Nb4Co3 [P6/mmm] was studied in DFT (PBEsol), where its average volume per atom equals 14 A^3/atom. Within r2SCAN meta-GGA, the (100) surface of Fr2MoOCl5 [I4mm] (14.5 Å film) is found to have a net spin moment of 0.1 μB/atom. Within DFT-LDA, a film, in (001) orientation, of NiAu2Zn2 (around 11 Å in thickness, indices relative to the ordered structure's axes) is found to have a near-Fermi-level density of states (DOS, window half-width ≈ 0.2 eV) of 0.447 states/eV per atom. Within optB86b-vdW, a film, in (001) orientation, of sodium antimony disulfide (~11 Å thick, outermost Na replaced by Tl) is found to have an ionization potential (IP) of 4.3 eV. The (101) surface of W3MoCr2 [No. 123] (8.7 Å thick film) was studied in r2SCAN meta-GGA, where its average nearest-neighbor distance ⟨dNN⟩ equals 2.540 Å, its film thickness t from the outermost nuclear positions equals 7.335 Å and its smallest interatomic separation equals 2.465 Å. Within PBEsol+DMFT, NbCo2Ni [No. 166] is found to have a largest long-lived d-shell local moment in the paramagnetic state of 0.226 Bohr magnetons, a largest equal-time local magnetic moment of any d shell of 1.736 Bohr magnetons and a mass enhancement m*/m of 1.512. The (010) surface of Mg2TaN3 [C2/m] (4.6 Å film) was studied in DFT-LDA (remark: doubtful: it includes the strain energy of another functional's geometry), where its surface energy σ equals 3.9 J/m^2. The (100) surface of Rb2PdH4 [No. 136] (14.5 Å thick film) was studied in HSE06 hybrid DFT, where its calculated lowest direct bandgap equals 4.078 eV. The (101) surface of Pb2SeTe [No. 141] (11.2 Å thick film) was studied in HSE06 hybrid DFT, where its calculated lowest direct bandgap equals 1.271 eV. Measurements on bulk PbSe0.5Te0.5 (alloy, Fm-3m) find a band gap of 0.3 eV (300 K, optical gap). MnAl5 [No. 182] was studied in HSEsol, where its near-Fermi-level density of states (DOS, window half-width ≈ 0.4 eV) equals 0.232 states/eV per atom. The (010) surface of SnPtO4 [No. 65] (9.9 Å thick film) was studied in HSE06 hybrid DFT, where its calculated lowest direct bandgap equals 0.586 eV. The (110) surface of BaYAgSe3 [No. 63] (8.1 Å thick film) was studied in DFT (PBEsol), where its calculated band-gap energy equals 1.7 eV. Within DFT-LDA, CrClBr2 [C2/m] is found to have a hole eff. mass (directional harmonic avg.) of 3.174 mₑ and a largest single-site spin moment (m_max) of 3.016 Bohr magnetons. A neutral tin-on-germanium antisite defect (SnGe) (site 4 of 5) in SnGe7Se7Te [No. 25] (32-atom cell, μi = μi(pure element)) was studied in DFT (PBEsol), where its E_form equals 0.0 eV. Within r2SCAN meta-GGA, SnZrS3 [No. 62] is found to have a calculated lowest direct bandgap of 1.264 eV. Experimentally, SnZrS3 (Pnma) has a band gap of 1.16 eV (powder, optical measurement). The (100) surface of perovskite zinc metagermanate [No. 62] (5.1 Å thick film) was studied in SevenNet-0 (machine-learned potential), where its surface energy σ equals 0.7 J/m^2. Within r2SCAN meta-GGA, the (010) surface of nickel monosilicide [No. 59] (9.8 Å thick film) is found to have an average nearest-neighbor distance ⟨dNN⟩ of 2.306 Å, a film thickness t from the outermost nuclear positions of 8.185 Å and a smallest interatomic separation of 2.263 Å. Lead replacing indium (PbIn) (12-fold site) in CaZnIn5 [No. 123] (1 out of 20) was studied in HSE06 hybrid DFT, where its energy of substitution equals 0.0 eV. Within HSE06 hybrid DFT, a neutral gallium-on-germanium antisite defect (GaGe) (site 2 of 3) in La2Zn3GaGe4 [No. 115] (supercell of 30 atoms) is found to have a near-Fermi-level density of states (DOS, window half-width ≈ 0.4 eV) of 0.262 states/eV per atom. The (110) surface of NbCo3Al2 [No. 123] (7.8 Å thick film) was studied in r2SCAN meta-GGA, where its surface energy σ equals 2.6 J/m^2. Within DFT (PBEsol), NbCo [No. 62] is found to have an average volume per atom of 14 A^3/atom. Within mBEEF, the (001) surface of ScMnSi [P4/nmm] (13.3 Å film) is found to have a work function of 3.2 eV. Ag5Au3Sn [No. 44] was studied in r2SCAN meta-GGA, where its volumetric mass density equals 12.80 g/cc, its average nearest-neighbor distance ⟨dNN⟩ equals 2.886 Å, its average bond length from Ag to its 12 closest atoms equals 2.938 Å and its average bond length from Au to its 12 closest atoms equals 2.941 Å. Within r2SCAN meta-GGA, Nb4MoNi [No. 123] is found to have an average volume per atom of 16 A^3/atom. Within DFT (PBEsol), manganese replacing tantalum (MnTa) (next to 6 Ir, 5 Si and 4 Ta) in ZrTa3Ir4Si4 [No. 6] (1 out of 6) is found to have an energy of substitution of 1.6 eV. Within HSE06 hybrid DFT, Zr3Co2Ga4 [No. 12] (remark: doubtful: it includes the strain energy of another functional's geometry) is found to have a formation energy of -0.4 eV/atom. Within DFT (PBEsol), the (100) surface of BaMgBiH [No. 129] (4.7 Å thick film) is found to have an ionization potential (IP) of 3.2 eV. Ba substituting for Cs in CsVS3 [P-1] (25% Ba) was studied in PBEsol+DMFT, where its largest long-lived d-shell local moment in the paramagnetic state equals 0.767 Bohr magnetons and its largest equal-time local magnetic moment of any d shell equals 1.899 Bohr magnetons. Indium replacing aluminum (InAl) (10-fold site) in NiAl2 [No. 139] (1 out of 20) was studied in HSE06 hybrid DFT, where its near-Fermi-level density of states (DOS, window half-width ≈ 0.4 eV) equals 0.301 states/eV per atom. Within PBEsol+DMFT, the (100) surface of Cs2CuMnCl6 [I4/mmm] (3.6 Å film) is found to have a largest long-lived d-shell local moment in the paramagnetic state of 4.096 Bohr magnetons and a largest equal-time local magnetic moment of any d shell of 4.182 Bohr magnetons. Within DD-RSH-CAM, a neutral chlorine interstitial (Cl_i) in MgMnBi2S4Cl2 [No. 12] (supercell of 30 atoms) (remark: not the ground state) is found to have a calculated widest gap in the density of states around EF of 1.512 eV, a calculated energy of the lowest unoccupied state relative to the highest occupied state of 0.366 eV, a total spin moment per cell of 14 Bohr magnetons and a largest single-site spin moment (m_max) of 4.636 Bohr magnetons. Within MACE-MPA-0 (machine-learned potential), Hg2SiGeO6 [No. 148] is found to have a polycrystalline shear modulus in the Voigt-Reuss-Hill approximation of 76.31 GPa, a Young's modulus (Voigt–Reuss–Hill average) of 200.5 GPa, a maximum zone-centre phonon frequency ω_max of the modelled cell of 659.2 cm-1, an E_mix (ref. HgGeO3 and HgSiO3, both R-3c) of 2.836 meV/atom, a Poisson's ratio from the Hill-averaged bulk and shear moduli of 0.314 and an isotropic aggregate VP of 5.510 km s⁻¹.